Calculated properties

DFT (PBEsol) run on cubic GeTiO3 finished: minimum optical phonon frequency ω_min at the Γ point (imaginary modes negative) = -241.5 cm-1, average ε_∞ = 9.699, static refractive index n(0) averaged over directions = 3.114, optical birefringence (extraordinary minus ordinary) = 0.000
DFT-LDA run on wurtzite ZnO, -1% uniaxial strain along [1-100] finished: minimum optical phonon frequency ω_min at the Γ point (imaginary modes negative) = 88.70 cm-1
GFN1-xTB (tight binding) run on GeSi3 in P-4m2, +2.4% biaxial strain in the (100) plane finished: minimum optical phonon frequency ω_min at the Γ point (imaginary modes negative) = 106.8 cm-1
SevenNet-0 (machine-learned potential) run on cubic GaAs, +1.6% uniaxial strain along [110], other dimensions held finished: minimum optical phonon frequency ω_min at the Γ point (imaginary modes negative) = 212.5 cm-1
DFT-LDA run on SnP2 in P21/m finished: minimum optical phonon frequency ω_min at the Γ point (imaginary modes negative) = 35.62 cm-1
DFT (PBE) run on NaSb in P4/mmm finished: minimum optical phonon frequency ω_min at the Γ point (imaginary modes negative) = 106.6 cm-1
PET-OMat-S (machine-learned potential) run on CeAlSn in I41md finished: minimum optical phonon frequency ω_min at the Γ point (imaginary modes negative) = -42.56 cm-1
DFT (PBE) run on TiRuIrAl in P4mm, +2% uniaxial strain along [110] finished: minimum optical phonon frequency ω_min at the Γ point (imaginary modes negative) = 130.4 cm-1
MACE-MPA-0 (machine-learned potential) run on TiPbO3 in R3m, on the lattice of BaTiO3 finished: minimum optical phonon frequency ω_min at the Γ point (imaginary modes negative) = 55.01 cm-1
EAM (force field) run on Al3Ni3TaTi in R3m finished: minimum optical phonon frequency ω_min at the Γ point (imaginary modes negative) = 45.98 cm-1
SevenNet-l3i5 (machine-learned potential) run on TiSiO4 in Pmma finished: minimum optical phonon frequency ω_min at the Γ point (imaginary modes negative) = -72.58 cm-1
DFT (PBE) run on AlBaGe in P-6m2, +2.25% biaxial strain in the (0001) plane finished: minimum optical phonon frequency ω_min at the Γ point (imaginary modes negative) = 45.57 cm-1
DFT (PBEsol) run on Sb2S3, sheet, -1% biaxial strain in its plane finished: minimum optical phonon frequency ω_min at the Γ point (imaginary modes negative) = 56.96 cm-1
DFT (PBEsol) run on Ga3InN4 in P-4m2, +1.2% biaxial strain in the (001) plane finished: minimum optical phonon frequency ω_min at the Γ point (imaginary modes negative) = 108.5 cm-1
MACE-MPA-0 (machine-learned potential) run on Au9InSnSb in P4mm finished: minimum optical phonon frequency ω_min at the Γ point (imaginary modes negative) = 12.91 cm-1
PET-MAD-S 1.6 (machine-learned potential) run on CsCl-type AlCo, +1% biaxial strain in the (110) plane, other dimensions held finished: minimum optical phonon frequency ω_min at the Γ point (imaginary modes negative) = 335.3 cm-1
DFT (PBE) run on SiSn in R-3m, +2% biaxial strain in the (11-20) plane, other dimensions held finished: minimum optical phonon frequency ω_min at the Γ point (imaginary modes negative) = 55.43 cm-1
MACE-MPA-0+D3(BJ) (machine-learned potential) run on W2S3Te in Imm2 finished: minimum optical phonon frequency ω_min at the Γ point (imaginary modes negative) = 16.89 cm-1
MACE-MPA-0 (machine-learned potential) run on Nb2CaBaO6 in P4/mmm finished: minimum optical phonon frequency ω_min at the Γ point (imaginary modes negative) = -120.7 cm-1
DFT (PBEsol) run on MgSrSe2 in R-3m, +1.5% biaxial strain in the (0001) plane, other dimensions held finished: minimum optical phonon frequency ω_min at the Γ point (imaginary modes negative) = 109.9 cm-1
DFT (PBEsol) run on ZnHgCdS3 in P3m1 finished: minimum optical phonon frequency ω_min at the Γ point (imaginary modes negative) = 27.49 cm-1
DFT (PBEsol) run on AlInMgO4 in R3m, -1% uniaxial strain along [1-100] finished: minimum optical phonon frequency ω_min at the Γ point (imaginary modes negative) = 116.5 cm-1
CHGNet 0.3.0 (machine-learned potential) run on VHf3O8 in P-4m2 finished: minimum optical phonon frequency ω_min at the Γ point (imaginary modes negative) = -183.5 cm-1
DFT (PBEsol) run on PbRbI2Br in P4/mmm finished: minimum optical phonon frequency ω_min at the Γ point (imaginary modes negative) = -32.01 cm-1
DFT (r2SCAN) run on BiCsO2 in C2/c finished: minimum optical phonon frequency ω_min at the Γ point (imaginary modes negative) = 47.50 cm-1
PET-MAD-S 1.6 (machine-learned potential) run on C11b MoGe2 finished: minimum optical phonon frequency ω_min at the Γ point (imaginary modes negative) = 182.1 cm-1
DFT (PBEsol) run on hcp Ni in P6_3/mmc finished: minimum optical phonon frequency ω_min at the Γ point (imaginary modes negative) = 142.4 cm-1
PET-MAD-S 1.6+D3(BJ) (machine-learned potential) run on AsSbSTe2 in R3m, at 4 GPa finished: minimum optical phonon frequency ω_min at the Γ point (imaginary modes negative) = 50.66 cm-1
DFT (PBEsol) run on β-Si3N4 finished: minimum optical phonon frequency ω_min at the Γ point (imaginary modes negative) = 174.2 cm-1, average ε_∞ = 4.307 [experiment: electronic permittivity 4]
MACE-MPA-0 (machine-learned potential) run on Zn4MgO5 in R3m finished: minimum optical phonon frequency ω_min at the Γ point (imaginary modes negative) = 59.02 cm-1
GFN1-xTB (tight binding) run on MoW2TiS8 in Pmm2 finished: minimum optical phonon frequency ω_min at the Γ point (imaginary modes negative) = 20.97 cm-1
PET-OMat-S (machine-learned potential) run on HfZr2TiSi4 in Pmm2 finished: minimum optical phonon frequency ω_min at the Γ point (imaginary modes negative) = -82.90 cm-1